Simulation summary

According to r2SCAN, Sc3B5N8 in Cm has a volume of 9.5 Å³/atom.
At the PBE level, rock-salt NaBr in Fm-3m shows a shear modulus (Hill average) of 11.59 GPa, a Young's modulus (Hill average) of 29.03 GPa, an elastic constant C11 of 39.56 GPa, an elastic constant C12 of 9.51 GPa, an elastic constant C44 of 9.73 GPa and a highest zone-centre vibration of the computed cell of 136.6 cm⁻¹. Measurements on NaBr (Fm-3m) find a shear modulus of 11.6 GPa, a Young's modulus of 29 GPa, a C11 of 38.7 GPa (rock-salt, single crystal, 293 K), a C12 of 9.7 GPa (rock-salt, single crystal, 293 K) and a C44 of 10 GPa.
According to PBE, Nb substituting for Ti (site 1 of 3) in ordered Hf₀.₂₅Ti₀.₇₅O₂ in Cm, #8 (11.1% Nb doping) has a lattice constant a of 10.67 Å, a lattice constant b of 3.896 Å, a lattice constant c of 7.735 Å, a mean distance from the doped site to its 6 nearest neighbours of 1.995 Å and a change in volume per atom of 1.111 %.
At the PBEsol level, Rh2O3(II)-type Al₂O₃(010) (d_slab = 7.2 Å) shows an ionization potential of 6.38 eV.
According to PBEsol+U, Tl₂TiF₆(11-20) in P-3m1, #164 (d_slab = 5.9 Å) has an electron affinity of 3.12 eV.
At the PBE level, ordered WSi₁.₅Ge₀.₅(010) in Amm2, #38 (d_slab = 6.9 Å) shows a work function of 4.36 eV.
According to HSE06@PBE, MgPb4Se3Te2 in Cm has a theoretical band gap of 1.23 eV.
According to PBE, TiIn in P4/mmm, #123 has a density of states within about 0.2 eV of the Fermi level of 0.785 states/eV per atom and a mean Fermi velocity of 3.726 10⁵ m/s.